Computed values

DFT-r2SCAN predicts that SrSi (P212121) has an enthalpy of formation of -0.5 eV per atom. Experimentally, SrSi (Cmcm) has a formation enthalpy of -103.4 kJ/mol, or -0.5358 eV/atom (powder, 298 K, Knudsen effusion mass spectrometry and weight loss).
DFT-r2SCAN gives CsIr3O6 (No. 63) an enthalpy of formation of -1.0 eV per atom.